Calculated properties

GFN1-xTB (tight binding) predicts that Ti$_2$CN (space group P4/mmm, no. 123) has a cell volume per atom of 10 Å^3/atom.
PET-OMAD-S (machine-learned potential) gives SnGeSi4N8 (space group Pm) a cell volume per atom of 12 Å^3/atom.
r²SCAN gives TaNbCSi (space group R3m, no. 160) (at 10 GPa) a cell volume per atom of 14 Å^3/atom.
PBEsol gives indium orthovanadate (InVO$_4$) (space group I4$_1$/a, no. 88) (+1.5% uniaxial deformation along [110]) a cell volume per atom of 11 Å^3/atom. In the lab, unstrained InVO4 (Cmcm) shows a volume of 13.53 Å³/atom (diffraction).
PBEsol gives elemental rhodium (Rh) a cell volume per atom of 14 Å^3/atom. In experiments on it, the volume is 13.75 Å³/atom (diffraction).
PBEsol gives SnTiBa$_2$O$_6$ (space group P4/mmm, no. 123) a cell volume per atom of 13 Å^3/atom.
r²SCAN gives Sc3CoC4 (space group Immm) a cell volume per atom of 11 Å^3/atom. In experiments on it, the volume is 11.11 Å³/atom (293 K, diffraction).
PBE predicts that L10 AuPd (space group P4/mmm) has a cell volume per atom of 17 Å^3/atom.
r²SCAN predicts that Hf$_3$PbBa$_2$O$_9$ (space group P4/mmm, no. 123) (at 5 GPa) has a cell volume per atom of 14 Å^3/atom.
LDA gives InBN$_2$ (space group R3m, no. 160) a cell volume per atom of 10 Å^3/atom.
PET-MAD-S 1.6 (machine-learned potential) gives Pb2ZrTiO6 (space group I4mm) (-2.4% biaxial strain in the (001) plane) a cell volume per atom of 14 Å^3/atom.
EAM (force field) gives MoW (space group Cmme, no. 67) ((001)-plane biaxial strain: +1.5%) a cell volume per atom of 16 Å^3/atom.
r²SCAN predicts that ZrNbN$_2$ (space group P$\bar{6}$m2, no. 187) has a cell volume per atom of 11 Å^3/atom.
PBE predicts that Fe$_3$Zr$_3$B (space group Fd$\bar{3}$m, no. 227) has a cell volume per atom of 16 Å^3/atom.
PET-OMat-S (machine-learned potential) gives Sn$_2$ZnNa$_6$ (space group C2/m, no. 12) ((010)-plane biaxial strain: +1.2%) a cell volume per atom of 30 Å^3/atom. In the lab, unstrained Sn2ZnNa6 (C2/m) shows a volume of 28.26 Å³/atom (293 K, diffraction).
PBEsol predicts that AlIn$_2$P$_2$Sb (space group Imm2, no. 44) (+1% uniaxial deformation along [001]) has a cell volume per atom of 27 Å^3/atom.
r²SCAN gives NaAuTe$_4$ (space group P2/c, no. 13) (at 2 GPa) a cell volume per atom of 30 Å^3/atom.
MACE-MPA-0 (machine-learned potential) predicts that Ag2Cu3InSn2 (space group Pm) (+2% uniaxial strain along [010]) has a cell volume per atom of 19 Å^3/atom.
PBEsol gives TiNb$_2$HfSi$_4$ (space group R3m, no. 160) a cell volume per atom of 17 Å^3/atom.
PBE predicts that zinc blende iron mononitride has a cell volume per atom of 9 Å^3/atom. In experiments on it, the volume is 9.99 Å³/atom (diffraction).
PET-OMAD-S (machine-learned potential) predicts that Nb$_3$Ta$_2$Ti$_3$C$_4$ (space group P3m1, no. 156) ((0001)-plane biaxial strain: +1.2%) has a cell volume per atom of 14 Å^3/atom.
PET-OMAD-S (machine-learned potential) predicts that Al$_2$GaCaAs (space group P3m1, no. 156) has a cell volume per atom of 21 Å^3/atom.
PBE+D3(BJ) gives VNb$_2$TaO$_{10}$ (space group Pm, no. 6) (-1.5% uniaxial deformation along [100]) a cell volume per atom of 12 Å^3/atom.
GFN1-xTB (tight binding) predicts that rutile titanium(IV) oxide (space group P4$_2$/mnm, no. 136) ((001)-plane biaxial strain: +2.4%) has a cell volume per atom of 10 Å^3/atom. When unstrained TiO2 (P42/mnm) is measured, the volume is 10.39 Å³/atom (diffraction).
PBEsol gives NbTa$_2$TiC$_4$ (space group Cmmm, no. 65) a cell volume per atom of 11 Å^3/atom.
PBE+D3(BJ) gives Mo3WS8 (space group Imm2) a cell volume per atom of 17 Å^3/atom.
PBEsol predicts that In$_3$BAs$_4$ (space group R3m, no. 160) has a cell volume per atom of 25 Å^3/atom.
PET-OMat-S (machine-learned potential) predicts that copper (Cu) has a cell volume per atom of 12 Å^3/atom. Experiment gives it a volume of 11.60 Å³/atom (diffraction).
PET-OMat-S (machine-learned potential) predicts that Al$_3$GaInP$_5$ (space group Imm2, no. 44) ((010)-plane biaxial strain: -1.2%) has a cell volume per atom of 22 Å^3/atom.
EAM (force field) predicts that TiTa (space group Cmmm) (+1% biaxial strain in the (001) plane) has a cell volume per atom of 18 Å^3/atom.
PBEsol predicts that ReSb$_4$ (space group P$\bar{1}$, no. 2) has a cell volume per atom of 26 Å^3/atom.
PBEsol gives WZ gallium monoarsenide a cell volume per atom of 23 Å^3/atom. In experiments on GaAs (F-43m), the volume is 22.59 Å³/atom (diffraction).